aluminium antimonide; r2SCAN+rVV10; G 32 GPa; E 81 GPa [expt.: shear modulus 31.9 GPa, Young's modulus 79.4 GPa (zincblende, isotropic polycrystal average)]